crystal, symmetry, method, remark, result, measured
TaNF, "P6_3/mmc, No. 194", DFT-r2SCAN, -, magnetic moment 0.0 μB/atom, -
Pb2PdBr6, "P2_1/c, No. 14", r2SCAN+rVV10, -, volume 30 Å³/atom, -
BiTh2ON, I-4m2, r2SCANh, -, volume 22 Å³/atom, -
Sr2VO3Cl, "Pmmn, No. 59", r2SCAN+U+rVV10, -, magnetic moment 0.0 μB/atom, -
Li2NiO3, "C2/m, No. 12", DFT-PBE, -, magnetic moment 0.0 μB/atom, -
Cs2CrSe2, "Ibam, No. 72", r2SCANh, -, band gap by r2SCANh 1.76 eV; excess of the least direct gap over the band gap by r2SCANh 0.07 eV, -
TlTaN2, I-42d, r2SCAN+rVV10, -, magnetic moment 0.0 μB/atom, -
Re3Be2Si4, "Immm, No. 71", DFT-r2SCAN, -, formation energy -0.3 eV/atom, -
Sr2Cu3O4Br2, I4/mmm, DFT-r2SCAN, -, volume 18 Å³/atom, volume 18.22 Å³/atom (diffraction)
Li3ScCl6, C2/m, DFT-HSE06, -, calculated least direct gap 5.36 eV, -
Fe5Ti2O10, P1, r2SCAN+U, -, volume 11 Å³/atom, -
Ba2ZrTiS6, P63mc, r2SCAN+rVV10, -, magnetic moment 0.0 μB/atom, -
Na2Ti3Br8, "R-3m, No. 166", r2SCAN+rVV10, -, magnetic moment 0.2 μB/atom, -
CaFe3Ti4O12, Im-3, DFT-r2SCAN, -, magnetic moment 0.0 μB/atom, -
ThRuIrAs2, "P4/nmm, No. 129", DFT-r2SCAN, -, formation energy -0.9 eV/atom, -
MnV4O5, "P-1, No. 2", r2SCAN+U, -, largest atomic moment 4.18 μB; magnetisation 0.00 T; lead of parallel spins over the best other order -250 meV per magnetic atom, -
ThPtP, "P-6m2, No. 187", DFT-r2SCAN, -, magnetic moment 0.0 μB/atom, -
YZr3N4, "P4/mmm, No. 123", DFT-r2SCAN, -, formation energy -1.9 eV/atom, -
ZrTiHgZn, F-43m, DFT-r2SCAN, -, density 9.04 g/cm³; energy above competing phases 116 meV/atom; cohesive energy 3.22 eV/atom; states at Fermi level 0.20 per eV per atom, -
KBa2IO6, "P2_1/c, No. 14", DFT-r2SCAN, -, density 5.46 g/cm³; energy above competing phases -38 meV/atom; cohesive energy 4.26 eV/atom, -
CoFe2Se4, "I-4, No. 82", DFT-r2SCAN, -, formation energy -0.3 eV/atom, -
cubic trirubidium antimonide, -, DFT-r2SCAN, -, volume 43 Å³/atom, -
KCuIO5, "C2/c, No. 15", DFT-r2SCAN, -, volume 15 Å³/atom, -
Fe4O5(OH)3, "Pm, No. 6", r2SCAN+U, the magnetic order is undecided, largest atomic moment 3.92 μB; magnetisation 0.00 T; lead of parallel spins over the best other order -113 meV per magnetic atom, -
Lu2CoHfO6, P21/c, r2SCAN+U, -, volume 12 Å³/atom, -
Rb2NaIrH6, Fm-3m, r2SCAN+rVV10, -, calculated band gap 2.6 eV, -
WO3, Pnma, DFT-PBE, -, volume 14 Å³/atom, WO3 (P21/c): volume 13.22 Å³/atom (diffraction)
HfNiGe, "Pnma, No. 62", DFT-PBE, -, volume 15 Å³/atom, -
Mg3Pd, "Pnma, No. 62", DFT-PBE, -, formation energy -0.4 eV/atom, -
Ca2ThS3, P-3m1, r2SCAN+rVV10, -, density 4.96 g/cm³; energy above competing phases 69 meV/atom; cohesive energy 5.61 eV/atom; states at Fermi level 0.35 per eV per atom, -
EuRh2In, "Cmcm, No. 63", DFT-PBE, -, largest atomic moment 6.58 μB; magnetisation 0.93 T; size of the spin polarisation at Fermi level 51 %; lead of parallel spins over the best other order 7 meV per magnetic atom, -
TiNb3O6, "R-3, No. 148", DFT-r2SCAN, -, density 5.37 g/cm³; energy above competing phases -53 meV/atom; cohesive energy 6.89 eV/atom, -